First-principles data

- orthorhombic ordered Hf0.25Ti0.75O2 (Immm, #71): PBEsol (remark: doubtful) lowest optical phonon at the zone centre (negative if imaginary) -76.16 cm⁻¹
- hexagonal Sc2CoSiN4 (P-6m2, #187): PBE density of states within about 0.2 eV of the Fermi level 0.799 states/eV per atom, spin polarisation near the Fermi level -14.67 %, largest spin moment on one atom 1.035 μB
- orthorhombic ErTiC4 (Pmmm, #47), lattice fixed to that of ErHfC4: PBEsol net moment 0.4 μB/atom
- zinc-blende boron nitride, (001)-plane biaxial strain: -2.4%: revPBE+D3(BJ) computed band gap 4.2 eV; vs experimental value: unstrained BN (cubic, F-43m): band gap = 6.4 eV
- trigonal ordered Sc0.25Ga0.5Al0.25N (P3m1, #156), pressurized to 8 GPa: PBE lattice constant a 3.218 Å, lattice constant c 10.40 Å, density 4.762 g/cm³, mean distance to the nearest neighbour 1.936 Å, shortest distance from Al to its first shell of neighbours 1.865 Å, longest distance from Al to its first shell of neighbours 1.930 Å
- C15 TiCo2 (Fd-3m, #227): MACE-MPA-0 (machine-learned potential) energy of formation -0.3 eV/atom
- orthorhombic ScTaV2Re2 (Imm2, #44): PBE computed band gap 0.0 eV
- orthorhombic Fe2CoPtNi4 (Pmm2, #25), +4.5% uniaxial strain parallel to [010]: EAM (force field) volume 11 Å³/atom
- SnO2 (P6222): PBE density 3.591 g/cm³, mean distance to the nearest neighbour 1.950 Å, lattice constant a 6.030 Å, lattice constant c 6.640 Å, mean distance from the Sn site to its 4 nearest neighbours 1.950 Å; vs experimental value: SnO2 (P42/mnm): density = 6.95 g/cm³ (298 K)
- perite (PbBiO2Cl), (100)-plane biaxial strain: -2%: PBEsol energy relative to the unstrained cell 6.720 meV/atom, mean in-plane stress, positive in tension -2.670 GPa
- SnSi2 (I4/mmm): PBEsol density 5.128 g/cm³, mean distance to the nearest neighbour 2.667 Å, lattice constant a 3.335 Å, lattice constant c 10.18 Å, shortest distance from Sn to another atom 2.978 Å
- BaCaTi2O6 (P4/mmm), +0.75% uniaxial strain along [100]: PBEsol energy relative to the unstrained cell 0.493 meV/atom, uniaxial stress, positive in tension 1.954 GPa
- rhombohedral Sc4IrCuZn2 (R-3m, #166): PBEsol lowest optical phonon at the zone centre (negative if imaginary) 87.19 cm⁻¹
- hexagonal Mn2InSb (P-6m2, #187): SevenNet-l3i5 (machine-learned potential) elastic constant C44 13.77 GPa
- GaS, sheet, +1.6% uniaxial strain along a shortest lattice vector: PBEsol electron affinity 3.8 eV
- rhombohedral magnesium metasilicate (MgSiO3) (R32, #155), -2.4% uniaxial strain parallel to [1-100]: PBE mean electron mass 0.38 m_e
- rhombohedral Sc2Bi2Te3 (R-3m, #166): LDA density of states within about 0.2 eV of the Fermi level 1.052 states/eV per atom
- orthorhombic PbMg2SeTe2 (Imm2, #44), -1% uniaxial strain parallel to [010]: HSE06@PBE computed smallest direct gap 2.161 eV
- tetragonal PtH4 (I41md, #109), (001)-plane biaxial strain: -1%: GLLB-SC computed band gap 3.2 eV
- rock-salt cadmium sulfide: RPBE volume 22 Å³/atom; vs experimental value: CdS (F-43m): volume = 24.81 Å³/atom (diffraction)
- monoclinic Ti2NiCu (P21/m, #11): LDA mean distance from the Ni site to its 4 nearest neighbours 2.470 Å
- monoclinic ordered In0.25Ga0.75P (Cm, #8), +3.6% (100) biaxial strain, out-of-plane dimension fixed: PBEsol energy relative to the unstrained cell 30.09 meV/atom, mean in-plane stress, positive in tension 5.929 GPa
- orthorhombic ordered PdGe0.5Si0.5 (Pmn21, #31), +1.5% (001) biaxial strain, out-of-plane dimension fixed: LDA density of states within about 0.2 eV of the Fermi level 0.236 states/eV per atom, energy relative to the unstrained cell 7.265 meV/atom, mean in-plane stress, positive in tension 4.990 GPa
- orthorhombic ordered Mo0.25W0.75S2 (Imm2, #44), (001)-plane biaxial strain: -0.8%: GFN1-xTB (tight binding) hole mass (harmonic mean over directions) 0.722 m_e, energy relative to the unstrained cell 1.010 meV/atom, mean in-plane stress, positive in tension -1.213 GPa